First-principles data

Ag2B2SeTe3 (C2), +3% biaxial strain in the (001) plane by r2SCAN -> V/N 23.5 Å3/atom
Si2Ge3C (Imm2) by SevenNet-l3i5 (machine-learned potential) (remark: doubtful: it relaxed to a cell whose proportions differ from the given one's by over 8%) -> v_L (polycrystal) 5.076 km/s, isotropic aggregate V_S 2.600 km/s, elastic Debye temperature θ_D 329.8 K
ScTiRuFe (F4̄3m), cell parameters taken from ScZrRuFe by PBEsol -> lowest zone-centre optic mode frequency (negative when imaginary) 163.0 cm⁻¹
Hf3BN2 (Immm), -2.25% biaxial strain in the (001) plane by CHGNet 0.3.0 (machine-learned potential) -> elastic strain energy 12.41 meV atom⁻¹, ⟨σ_∥⟩ (tension positive) -7.500 GPa
HgZn₃Se₄ (R3m) by HSE06 -> theoretical min. direct gap 1.152 eV
CoV₂S₆ (C2/m), cell parameters taken from MnV₂S₆ by HSE06+D3(BJ) -> magnetization M 0.17 μB per atom
CdGeBi₂ (I4̄2d), cell parameters taken from CdPbBi₂ by OFR2 -> mean density of states in a window of roughly ±0.2 eV centred on E_F 0.159 states/eV per atom
Al₄P₃Sb (Amm2), uniaxially strained by +1% along [100] by vdW-DF3-opt2 -> V/N 22.8 Å3/atom
Mo₃HfCN₃ (P4mm) by MS1 -> E_form -0.37 eV/atom
BaSnF₆ (Fm3̄m), under biaxial strain of +1.6% in the (001) plane by PBEsol -> V/N 24.1 Å3/atom
KHI2 (I4/mcm), +1.5% biaxial strain in the (001) plane by r2SCAN -> lowest zone-centre optic mode frequency (negative when imaginary) 28.53 cm⁻¹, relative permittivity ε_r (electronic contribution, averaged over directions) 3.280, direction-averaged n(0) 1.811, double refraction (n_e − n_o) -0.257
RbTl₂CO₃F (P2₁/m) by PBEsol (remark: doubtful: the cell and its end members may not have kept one structure) -> mixing energy relative to Tl₃CO₃F and Rb₃CO₃F in the P63/m structure -13.82 meV atom⁻¹
VPt₂ (Cmcm) by BLYP (remark: doubtful: it includes the strain energy of another functional's geometry) -> E_form -0.41 eV/atom; vs experimental value: VPt2 (Immm): formation enthalpy -111.6 kJ/mol, or -0.3856 eV/atom (direct synthesis calorimetry at 1473 K)
CsNa₂SbS₄ (I4̄2m) by HSE06 -> theoretical E_gap 3.58 eV
Sb₄S₃SeTe₂ (R3m) by AK13 -> average electron effective mass 0.86 m_0
Ca2GaSi (Amm2) by HSE06 (remark: doubtful: it includes the strain energy of another functional's geometry) -> E_form -0.53 eV/atom